Calculated properties

Q: What does PET-MAD-S 1.6 (machine-learned potential) give for monoclinic Mo2WRu4Co (C2/m, No. 12) (at p = 2.5 GPa)?
A: The volume is 14 Å³/atom.

Q: What does BEEF-vdW give for orthorhombic La4Pt3Au (Pmm2, No. 25)?
A: The volume is 27 Å³/atom.

Task: estimate the MACE-MPA-0 (machine-learned potential) result for trigonal CuGaOSe (P3m1, No. 156) (at p = 10 GPa).
Answer: volume 15 Å³/atom

Q: What does PBEsol+D3(BJ)-ATM+SOC give for tetragonal Sb2InSn (P4/mmm, No. 123) (-3% (001) biaxial strain)?
A: The volume is 25 Å³/atom.

Task: estimate the HSE06 result for rhombohedral Sc2SiSe (R-3m, No. 166).
Answer: volume 21 Å³/atom

Task: estimate the r²SCAN result for tetragonal LaRhNiSnSb (P4/nmm, No. 129) (-2% (100) biaxial strain).
Answer: volume 20 Å³/atom

Q: What does PBEsol give for monoclinic BaTeCl6 (C2, No. 5)?
A: The volume is 30 Å³/atom.

Q: What does LDA give for rhombohedral SnS2 (tin(IV) sulfide) (R-3m, No. 166) ([1-100] axis strained uniaxially by +1.2%)?
A: The volume is 22 Å³/atom.

Q: What does LDA give for Sn2SSe3 (P3m1)?
A: The volume is 23 Å³/atom.

Task: estimate the r²SCAN result for cubic TaZn7 (Fm-3m, No. 225) ([111] axis strained uniaxially by +1.5%).
Answer: volume 15 Å³/atom

Task: estimate the PET-OMat-S (machine-learned potential) result for orthorhombic NaAuO2 (sodium aurate) (Cmcm, No. 63).
Answer: volume 16 Å³/atom

Q: What does PBEsol give for Y6Ag4AlGa (C2/m) (+1.6% biaxial strain in the (010) plane)?
A: The volume is 23 Å³/atom.

Q: What does HSE06 give for hexagonal Y2CuAgO4 (P-6m2, No. 187)?
A: The volume is 16 Å³/atom.

Q: What does LDA give for hexagonal RbAs4N3O6 (P6/mmm, No. 191)?
A: The volume is 16 Å³/atom.

Task: estimate the MACE-MPA-0 (machine-learned potential) result for tetragonal LiBSe2 (I-42d, No. 122) ([001] axis strained uniaxially by -1%).
Answer: volume 18 Å³/atom

Task: estimate the r²SCAN result for orthorhombic Sr2Ga2Bi (Cmmm, No. 65) (+1% (001) biaxial strain).
Answer: volume 30 Å³/atom

Q: What does TM give for cubic DyNi2Pb (Fm-3m, No. 225)?
A: The volume is 17 Å³/atom.

Task: estimate the PBEsol result for rhombohedral Y3GaAl3P7 (R3m, No. 160).
Answer: volume 24 Å³/atom

Q: What does HSE12 give for tetragonal FeIn5 (I4/mcm, No. 140) (remark: doubtful)?
A: The volume is 24 Å³/atom.

Task: estimate the PBEsol result for orthorhombic Si7GeSn6 (Imm2, No. 44) (at p = 2 GPa).
Answer: volume 25 Å³/atom

Q: What does SCAN give for cubic Rb2ReCl6 (Fm-3m, No. 225)?
A: The volume is 27 Å³/atom.

Q: What does LAK give for tetragonal ZrS (zirconium monosulfide) (P4/nmm, No. 129)?
A: The volume is 19 Å³/atom.
Experiment gives it a volume of 19.88 Å³/atom (diffraction).

Q: What does PBEsol give for monoclinic ordered Sc0.3In0.1Ga0.2Al0.4N (C2, No. 5)?
A: The volume is 12 Å³/atom.

Q: What does EAM (force field) give for rhombohedral Fe2CoPd3Ni2 (R3m, No. 160)?
A: The volume is 13 Å³/atom.